Computed values

monoclinic strontium iron oxide Sr4Fe9O17 [C2] / PBE+U / volume: 13.0 Å³ per atom
cubic tin silicide SnSi7 [P-43m] / LDA / VRH shear modulus G: 57.92 GPa / E_VRH: 142.4 GPa / C11: 146.6 GPa / C12: 58.18 GPa / C44: 69.38 GPa / Poisson's ratio (Hill): 0.229
Mg2CdZn2O5 [R3m], -1.5% uniaxial strain along [0001] / PBEsol / average electron effective mass: 0.19 m₀
ScInN2 [P4/mmm] / PBEsol / VRH shear modulus G: 121.1 GPa / E_VRH: 301.0 GPa / C11: 383.8 GPa / C12: 82.47 GPa / C13: 127.8 GPa
tetragonal aluminum antimonide [I-4m2] / PET-OMat-S (machine-learned potential) / ΔE relative to the WZ phase: 233.6 meV per atom
BiInSe2Te, two-dimensional (2D) nanosheet / PBE / calculated E_gap: 0.87 eV
trigonal Hg2SSe [P3m1] / PBEsol / formation enthalpy: -0.18 eV per atom
tetragonal manganese ruthenium platinum carbide Mn6RuPtC2 [P4/mmm], with the lattice vectors of Mn6RuPtN2 / WC (remark: doubtful) / magnetization M: 0.80 μB/atom
L12 Pt3Ni / MACE-MPA-0 (machine-learned potential) / VRH shear modulus G: 75.51 GPa / E_VRH: 205.0 GPa / C11: 311.6 GPa / C12: 204.6 GPa / C44: 95.11 GPa / Poisson's ratio (Hill): 0.358
monoclinic MoReS2Se2 [Pm], -2.4% (001) biaxial strain / PBE+D3(BJ) / volume: 17.8 Å³ per atom
trigonal GaB2PAs2 [P3m1] / r2SCAN / hole effective mass (harmonic mean over directions): 0.242 m₀
tetragonal intermetallic PtNi3Al4 [P4/mmm], +0.8% (001) biaxial strain / PBE / volume: 12.8 Å³ per atom
wurtzite InSb [P63mc] / PET-OMat-S+D3(BJ) (machine-learned potential) / C44: 13.67 GPa / Poisson's ratio (Hill): 0.306 / empirically estimated Vickers hardness: 2.526 GPa / vL (polycrystal): 3.274 km s⁻¹ / transverse acoustic velocity vT in polycrystalline form: 1.730 km s⁻¹ / Debye temperature from elastic constants: 175.8 K; vs experimental value: InSb (F-43m): longitudinal speed of sound = 3.7 km/s, transverse speed of sound = 1.91 km/s (293 K); InSb (sphalerite, F-43m): Poisson's ratio = 0.27; InSb (zincblende, F-43m): Knoop hardness = 223 kgf/mm² (300 K), Debye temperature = 205 K (from elastic constants, referred to 0 K)
trigonal GeTi3O8 [P312] / PBEsol (remark: without LO-TO splitting) / highest Γ-point phonon frequency: 1015 cm^-1
trigonal molybdenum aluminum germanide MoAlGe [P3212], +2.4% (0001) biaxial strain / CHGNet 0.3.0 (machine-learned potential) / E(ε) − E(0): 6.950 meV per atom / average of the two in-plane principal stresses (tension taken as positive): 3.192 GPa
tetragonal bismuth aluminum oxide BiAlO3 [P4mm] / MS2 (remark: doubtful: it includes the strain energy of another functional's geometry) / E − E(Pm-3m): -57.40 meV per atom
Al2AsSb [R3m], -1% biaxial strain in the (11-20) plane / TPSS / volume: 26.1 Å³ per atom
rhombohedral CsIF2 [R-3m] / PBEsol / calculated E_gap: 2.47 eV
monoclinic sodium manganese lead fluoride NaMn2PbF9 [C2/c] / PBE+U / formation enthalpy: -2.82 eV per atom
orthorhombic In3GaPSb3 [Pmm2] / PET-OMAD-S (machine-learned potential) / volume: 30.6 Å³ per atom
spinel cadmium aluminate, +1.6% uniaxial deformation along [001] / LDA (VWN) / calculated E_gap: 2.70 eV
NaH2As3O9 [P-1] / PBEsol / longest O bond length in the first coordination shell: 1.863 Å
tetragonal intermetallic MoCoCuAl6 [I4mm] / LDA / density of states within about 0.2 eV of the Fermi energy: 0.448 states/eV per atom
tetragonal lead metastannate [P4mm] / PBEsol / crystal density: 9.034 g/cm³ / nearest-neighbor distance averaged over all atoms: 2.137 Å / a-axis length: 4.078 Å / mean bond length between the Sn site and its 5 nearest neighbours: 2.045 Å; vs experimental value: PbSnO3 (phase not stated): density = 8.1 g/cm³
TiW [Pm-3m], +1% biaxial strain in the (001) plane / PW91 / volume: 16.1 Å³ per atom
Sc2ZrAs2Se2 [Pmmm], +2% biaxial strain in the (001) plane / LDA / a-axis length: 5.387 Å / lattice parameter b: 5.399 Å / cell length c: 5.282 Å / crystal density: 5.285 g/cm³ / nearest-neighbor distance averaged over all atoms: 2.648 Å / minimum first-shell distance around Sc: 2.641 Å
tetragonal potassium hexachlorostannate / PBE / formation enthalpy: -1.49 eV per atom; vs experimental value: K2SnCl6 (Fm-3m): formation enthalpy = -1518 kJ/mol, or -1.748 eV/atom (single crystal, 298 K)
YCu4Al8 [I4/mmm] / LDA / calculated E_gap: 0.00 eV
fluorite-type LuH2 [Fm-3m], -1% biaxial strain in the (111) plane / PBEsol / a-axis length: 4.937 Å / crystal density: 9.770 g/cm³ / nearest-neighbor distance averaged over all atoms: 2.135 Å / minimum first-shell distance around Lu: 2.135 Å / longest Lu bond length in the first coordination shell: 2.146 Å / lattice strain perpendicular to the (111) planes: 0.438 %; vs experimental value: unstrained LuH2 (face-centred cubic (fluorite type), Fm-3m): a = 5.036 Å (powder, X-ray diffraction refinement); unstrained LuH2 (fluorite, Fm-3m): density = 9.22 g/cm³
rhombohedral TlGaSeTe [R3m] / MACE-MPA-0+D3(BJ) (machine-learned potential) / VRH shear modulus G: 14.85 GPa / E_VRH: 37.78 GPa / C11: 63.41 GPa / C12: 23.30 GPa / C13: 12.44 GPa / C33: 37.51 GPa
AgBiPCl, two-dimensional (2D) nanosheet, biaxial strain ε∥ = +1% / rSCAN (remark: doubtful) / electron affinity: 3.44 eV
monoclinic scandium gallium aluminum nitride ScGa2AlN4 [Cm] / PBE / hole effective mass (harmonic mean over directions): 0.426 m₀ / ΔE vs. P4mm order: -13.37 meV per atom